Simulation summary

1. LaMgPO (space group R-3m): GGA-PBEsol atomic volume 19.3 A^3/atom
2. orthorhombic Zr$_4$N$_3$ (space group Cmmm, No. 65): r²SCAN atomic volume 13.8 A^3/atom
3. tetragonal AmNTe (space group P4/nmm, No. 129): rVV10 atomic volume 21.0 A^3/atom
4. cubic Cr$_3$IrN (space group Pm$\bar{3}$m, No. 221): r²SCAN-L (remark: doubtful) atomic volume 11.1 A^3/atom
5. orthorhombic ordered In$_{0.5}$Ga$_{0.25}$Al$_{0.25}$N (space group Amm2, No. 38), -0.5% [100] uniaxial strain: GGA-PBEsol atomic volume 13.0 A^3/atom
6. Ca2USb2O10 (space group C2/m): SevenNet-0 (machine-learned potential) atomic volume 14.7 A^3/atom
7. monoclinic Zr$_2$CoGe (space group P2$_1$/m, No. 11), ε$_{biax}$ = +0.5% in the (010) plane: PET-OMat-S (machine-learned potential) atomic volume 18.0 A^3/atom
8. COS (space group R3m), at 1 GPa: PET-OMat-S+D3(BJ) (machine-learned potential) atomic volume 19.1 A^3/atom
9. rhombohedral PbGe$_3$ (space group R3m, No. 160): PET-OMAD-S (machine-learned potential) atomic volume 27.1 A^3/atom
10. orthorhombic Hf$_2$TaTiO$_8$ (space group C222, No. 21): optPBE-vdW atomic volume 13.6 A^3/atom
11. trigonal Ta$_3$CoNi$_2$Si$_3$ (space group P3m1, No. 156): MACE-MPA-0 (machine-learned potential) atomic volume 15.1 A^3/atom
12. tetragonal Ti$_5$Co$_3$ (space group P4/mmm, No. 123), under 6 GPa pressure: PET-OMat-S (machine-learned potential) atomic volume 13.5 A^3/atom
13. Ti3NbFe (space group C2/m), at 4 GPa: GGA-PBEsol atomic volume 14.6 A^3/atom
14. rhombohedral ordered HgS$_{0.2}$Se$_{0.2}$Te$_{0.6}$ (space group R3m, No. 160): PET-MAD-S 1.6 (machine-learned potential) atomic volume 32.5 A^3/atom
15. cubic Ba$_2$GaTaO$_6$ (space group Fm$\bar{3}$m, No. 225): r²SCAN atomic volume 13.1 A^3/atom
16. orthorhombic CaTiF$_5$ (space group Immm, No. 71): SevenNet-0 (machine-learned potential) (remark: not the ground state) atomic volume 15.8 A^3/atom; vs observed: CaTiF5 (C2/c): volume 14.94 Å³/atom (293 K, diffraction)
17. tetragonal CoNi$_2$Pd (space group P4/mmm, No. 123), ε$_{biax}$ = +1% in the (001) plane: EAM (force field) atomic volume 12.2 A^3/atom
18. rhombohedral MgGeN$_2$ (space group R$\bar{3}$m, No. 166), -0.5% [1$\bar{1}$00] uniaxial strain: GGA-PBEsol atomic volume 9.4 A^3/atom
19. monoclinic C$_6$FI$_2$N$_3$O$_6$ (space group C2, No. 5), -2% [001] uniaxial strain: r²SCAN+D3(BJ) atomic volume 16.1 A^3/atom
20. tetragonal TaW$_4$Mo$_5$ (space group P4/mmm, No. 123): BLYP atomic volume 16.7 A^3/atom
21. tetragonal Ag$_3$CuS$_2$ (space group I4$_1$/a, No. 88), ε$_{biax}$ = -1.6% in the (001) plane: GGA-PBEsol atomic volume 17.8 A^3/atom; vs observed: unstrained Ag3CuS2 (I41/amd): volume 18.41 Å³/atom (diffraction)
22. monoclinic TaTi$_2$W$_3$Al$_2$ (space group C2, No. 5): EAM (force field) atomic volume 17.4 A^3/atom
23. orthorhombic AgAu$_5$Cu (space group Imm2, No. 44): HSE atomic volume 16.9 A^3/atom
24. monoclinic C$_{16}$H$_6$F$_4$N$_2$O$_2$ (space group P2$_1$/c, No. 14): PET-OMat-S+D3(BJ) (machine-learned potential) atomic volume 10.5 A^3/atom; vs observed: volume 10.29 Å³/atom (100 K, diffraction)